Calculated properties

Compound & Symmetry & System & expt. & Theory & Remark & Result \\
\hline
zinc metasilicate (ZnSiO₃) & Imm2, no. 44 & +2.4% biaxial strain in the (100) plane & unstrained ZnSiO3 (C2/c): volume 11.05 Å³/atom (diffraction) & MACE-MPA-0 (machine-learned potential) & - & mean atomic volume 9.5 A^3/atom \\
Ba₂O₉SrTi₃ & Cmmm, no. 65 & -1.2% uniaxial strain along [100] & - & DFT (PBE) & - & mean atomic volume 12.6 A^3/atom \\
Co-åkermanite (Ca₂CoO₇Si₂) & - & no spin & Ca2CoO7Si2 (P-421m): volume 12.80 Å³/atom (diffraction) & DFT (PBE) & - & mean atomic volume 13.2 A^3/atom \\
ordered Mg₀.₂₅Zn₀.₇₅O & P3m1, no. 156 & +1.6% biaxial strain in the (0001) plane & Mg0.25Zn0.75O (alloy, wurtzite, P63mc): band gap 3.8 eV (film, 300 K, optical absorption) & HSE06@PBE & - & calculated electronic band gap 2.99 eV \\
BHf₆Sn₂ & P6̄2m, no. 189 & - & - & PET-OMat-S (machine-learned potential) & - & isotropic shear modulus μ (Hill approximation) 61.87 GPa; isotropic Young's modulus in the Voigt–Reuss–Hill (VRH) scheme 157.7 GPa; C11 193.6 GPa; C12 61.10 GPa; C13 96.10 GPa; C33 156.7 GPa \\
GeSiTiV & Pmm2, no. 25 & +3.6% biaxial strain in the (001) plane & - & r2SCAN meta-GGA & doubtful: it relaxed to a cell whose proportions differ from the given one's by over 8% & mean atomic volume 14.8 A^3/atom \\
GeO₈Si₂Sn & Cmm2, no. 35 & +1.2% uniaxial strain along [100] & - & HSE06@PBE & - & calculated electronic band gap 4.30 eV \\
ordered Si₀.₁₂₅Ge₀.₈₇₅ & Pmm2, no. 25 & +1% biaxial strain in the (001) plane, other dimensions held & - & MACE-MPA-0 (machine-learned potential) & - & elastic strain energy 2.694 meV atom⁻¹; mean in-plane stress σ_∥ (positive = tensile) 1.813 GPa \\